Calculated properties

HISS predicts that Ir substituting for Ta (next to 3 N and 3 O) in TaNO [C2/m] (1 in 12) has a theoretical width of the largest electronic gap close to EF of 2.350 eV, a theoretical gap between the highest occupied and lowest unoccupied levels of 2.350 eV, a total magnetic moment per cell of 2 μ_B and a largest local spin magnetic moment μ_spin of 0.808 μ_B. In the lab, undoped TaNO (C2/m) shows an optical gap of 2.15 eV (roughly, at an unstated temperature).

HSE06 gives the neutral Sr self-interstitial in SrSnS3 [Cmcm] (30-atom supercell) a theoretical width of the largest electronic gap close to EF of 0.870 eV and a theoretical gap between the highest occupied and lowest unoccupied levels of 0.000 eV.

LDA predicts that a neutral Se vacancy (site 2 of 3) in Pb4Sn3S4Se3 [Cm] (42-atom cell) (remark: doubtful: the cells may differ in a second way, such as a distortion that only some of them made, so their differences needn't come from the stated change) has a theoretical width of the largest electronic gap close to EF of 0.283 eV and a theoretical gap between the highest occupied and lowest unoccupied levels of 0.283 eV.

HSE06 gives AgGaSnS4 [I-4] a theoretical width of the largest electronic gap close to EF of 2.640 eV and a theoretical gap between the highest occupied and lowest unoccupied levels of 2.640 eV.

LDA gives Zr substituting for In in AgCd2InSe4 [I-42m] (1 out of 4) a theoretical width of the largest electronic gap close to EF of 0.336 eV and a theoretical gap between the highest occupied and lowest unoccupied levels of 0.000 eV.

PBEsol+D3(BJ) predicts that Sn substituting for Se (site 1 of 3) in MgCu2SiSe4 [Pmn21] (6.25% Sn) has a theoretical width of the largest electronic gap close to EF of 0.259 eV and a theoretical gap between the highest occupied and lowest unoccupied levels of 0.259 eV.

HSE06+D3(BJ) gives a neutral Sn-on-Zr antisite defect (site 1 of 2) in Zr2TiSn2Se10 [P3m1] (45-atom supercell) a theoretical width of the largest electronic gap close to EF of 0.421 eV and a theoretical gap between the highest occupied and lowest unoccupied levels of 0.421 eV.

HSE06 predicts that Sr3ScRhO6 [R-3c] has a theoretical width of the largest electronic gap close to EF of 4.211 eV and a theoretical gap between the highest occupied and lowest unoccupied levels of 4.211 eV.

HSE06+D3(BJ) predicts that CuSiO3 [Pmma] (remark: not the ground state; doubtful) has a theoretical width of the largest electronic gap close to EF of 3.809 eV. Measurements on CuSiO3 (dehydrated dioptase, R-3) find a band gap of 3.52 eV (powder, 300 K, UV-VIS reflectance).

r²SCAN gives P substituting for S (site 6 of 6) in Cd4Hg3S6Se [P1] (1 out of 12) a theoretical width of the largest electronic gap close to EF of 0.570 eV and a theoretical gap between the highest occupied and lowest unoccupied levels of 0.000 eV.

r²SCAN gives Ti substituting for La in LaO2 [Immm] (1 in 10) a theoretical width of the largest electronic gap close to EF of 1.337 eV and a theoretical gap between the highest occupied and lowest unoccupied levels of 0.110 eV.

r²SCAN gives a neutral Rh vacancy in ThRhSb [F-43m] (24-atom cell) a theoretical width of the largest electronic gap close to EF of 0.569 eV and a theoretical gap between the highest occupied and lowest unoccupied levels of 0.000 eV.

HSE06 gives a neutral Al-on-In antisite defect (site 3 of 4) in In5Al3As8 [P222] (32-atom supercell) a theoretical width of the largest electronic gap close to EF of 1.274 eV and a theoretical gap between the highest occupied and lowest unoccupied levels of 1.274 eV.

PBEsol gives Sc6ZnGeN8 [P-42m] a theoretical width of the largest electronic gap close to EF of 1.794 eV and a theoretical gap between the highest occupied and lowest unoccupied levels of 1.794 eV.

r²SCAN gives B substituting for Al (site 2 of 2) in Ga5Al3Sb8 [Pm] (1 out of 6) a theoretical width of the largest electronic gap close to EF of 0.612 eV and a theoretical gap between the highest occupied and lowest unoccupied levels of 0.612 eV.

HSE06 predicts that Pb substituting for P (site 1 of 2) in CaP [P-62m] (1 out of 18) has a theoretical width of the largest electronic gap close to EF of 0.470 eV.

HSEsol gives Cu substituting for Zn in Cd2Zn2S3Se [Fmm2] (dopant: Cu, 10%) a theoretical width of the largest electronic gap close to EF of 1.184 eV, a theoretical gap between the highest occupied and lowest unoccupied levels of 0.785 eV, a total magnetic moment per cell of 1 μ_B and a largest local spin magnetic moment μ_spin of 0.496 μ_B.

r²SCAN gives Cd substituting for In (next to 3 As and 1 P) in In4GaP2As3 [C2] (1 out of 12) a theoretical width of the largest electronic gap close to EF of 0.603 eV and a theoretical gap between the highest occupied and lowest unoccupied levels of 0.000 eV.

HISS predicts that the neutral Li interstitial in La2ScFeO6 [P-1] (30-atom supercell) (remark: not the ground state; doubtful) has a theoretical width of the largest electronic gap close to EF of 1.579 eV.

HISS predicts that Mo substituting for Nb in NbVO5 [Pmn21] (dopant: Mo, 12.5%) has a theoretical width of the largest electronic gap close to EF of 3.521 eV, a theoretical gap between the highest occupied and lowest unoccupied levels of 3.521 eV and a total magnetic moment per cell of 1 μ_B.

SCAN0 gives a neutral Zn-on-Cd antisite defect (next to 4 S) in Cd2Zn5S6Se [R3m] (42-atom supercell) a theoretical width of the largest electronic gap close to EF of 2.711 eV and a theoretical gap between the highest occupied and lowest unoccupied levels of 2.711 eV.

r2SCANh predicts that Cd4STe3 [Amm2] has a theoretical width of the largest electronic gap close to EF of 1.147 eV and a theoretical gap between the highest occupied and lowest unoccupied levels of 1.147 eV.

DD-r2SCANH gives Ge substituting for Bi in MnBi2S4 [I41/amd] (1 out of 8) (remark: doubtful: the run may have ended in a false, metastable or unconverged electronic or spin state) a theoretical width of the largest electronic gap close to EF of 1.271 eV, a theoretical gap between the highest occupied and lowest unoccupied levels of 0.000 eV and a total magnetic moment per cell of 0.000 μ_B.

DD-RSH-CAM predicts that a neutral vacant O site (4-fold site) in BaCoSe2O8 [R-3] (36-atom supercell) has a theoretical width of the largest electronic gap close to EF of 5.862 eV, a theoretical gap between the highest occupied and lowest unoccupied levels of 5.862 eV, a total magnetic moment per cell of 9 μ_B and a largest local spin magnetic moment μ_spin of 2.801 μ_B.